elpasolite K2NaCuF6 was studied in r²SCAN, where its E_form equals -2.60 eV per atom.
Within r²SCAN, ZrAuPb (P-6m2) is found to have a mean atomic volume of 21.9 Å³ per atom.
Ag3Cu (Pm-3m) was studied in PET-OMAD-S (machine-learned potential), where its E_form equals 0.07 eV per atom.
Mg2HgSeTe2 (Cm) (lattice parameters set to Cd2HgSeTe2 values) was studied in HSE, where its calculated lowest direct bandgap equals 1.726 eV.
CeIr (P63/mmc) was studied in RPA@r²SCAN (remark: doubtful: it includes the strain energy of another functional's geometry), where its E_form equals -0.77 eV per atom.
Within GGA-PBEsol, ordered Ga0.4Al0.6As (Cm) (under 2 GPa) is found to have a static dielectric constant of 12.6.
Within DFT-LDA, ordered Zn0.25Hg0.75S (R3m) is found to have a second-order elastic constant C44 of 16.88 GPa, a ν (Hill average) of 0.376, a longitudinal sound speed in the polycrystalline material of 3.610 km/s, a transverse elastic wave velocity in the polycrystal of 1.611 km/s and a θ_D from the mean sound velocity of 189.9 K.
Ti2CuAl (Amm2) was studied in HSE, where its E_form equals -0.18 eV per atom.
magnesium cyanamide (P6_3/mmc) was studied in DFT-LDA, where its mean high-frequency relative permittivity equals 3.362, its long-wavelength index of refraction (isotropic average) equals 1.834 and its Δn (n_e − n_o) equals 0.542.
Measurements on Cs2KAgF6 (Fm-3m) find a volume of 19.31 Å³/atom (diffraction). Within GGA-PBEsol, Cs2KAgF6 (Fm-3m) is found to have a mean atomic volume of 19.3 Å³ per atom.
Within PET-OMat-S (machine-learned potential), Rb2Zn2PAs (P-6m2) is found to have a B_0 of 33 GPa.
Within GGA-PBEsol, Ba2SiF8 (C2/m) is found to have a calculated lowest direct bandgap of 6.500 eV.
InSe3 (P1) was studied in optB86b-vdW, where its calculated band gap E_g equals 0.57 eV.
KRbH2F4 (I422) (at 4 GPa) was studied in HSE, where its calculated lowest direct bandgap equals 9.528 eV.
Within HSE, BaBi2Al2O7 (R32) ((0001) in-plane biaxial strain of -0.75%) is found to have a cell length a of 5.483 Å, a c of 24.39 Å, a crystal density of 5.658 g/cc, an average distance from each atom to its closest neighbor of 1.887 Å, a distance from bismuth to the closest atom in its first coordination shell of 2.055 Å and a longest Bi bond length in the first coordination shell of 2.055 Å.
Within N12-SX, HgPb3S4 (P-43m) is found to have a hole eff. mass (directional harmonic avg.) of 0.839 m0.